DFT results

Li$_2$NaPb (space group #225) by MACE-MPA-0 (machine-learned potential) (remark: without LO-TO splitting) → highest optical phonon frequency at Γ 274 1/cm
Ga8As7P (space group P3m1) by PBEsol (remark: without LO-TO splitting) → highest optical phonon frequency at Γ 359 1/cm
Bi3Te2S (space group P-3m1), -0.8% biaxial strain in the (0001) plane by PBE+D3(BJ) (remark: without LO-TO splitting) → highest optical phonon frequency at Γ 212 1/cm
Y$_2$CdSe$_4$ (space group #156) by SevenNet-0 (machine-learned potential) (remark: without LO-TO splitting) → highest optical phonon frequency at Γ 271 1/cm
alpha-tungsten disilicide, -1% [001] uniaxial strain by PET-OMat-S (machine-learned potential) (remark: without LO-TO splitting) → highest optical phonon frequency at Γ 446 1/cm [measured: WSi2 (I4/mmm): highest zone-centre phonon = 450 cm⁻¹ (film, Raman scattering)]
calcium sulfate (space group #216), +2% [111] uniaxial strain by PBE (remark: without LO-TO splitting) → highest optical phonon frequency at Γ 1056 1/cm [measured: unstrained CaSO4 (Cmcm): highest zone-centre phonon = 1160 cm⁻¹ (Raman)]
Ag4Br3Cl (space group Pm-3m) by r2SCAN (remark: without LO-TO splitting) → highest optical phonon frequency at Γ 142 1/cm
LaHg (space group #221), lattice parameters set to LaZn values by MACE-MPA-0 (machine-learned potential) (remark: without LO-TO splitting) → highest optical phonon frequency at Γ 101 1/cm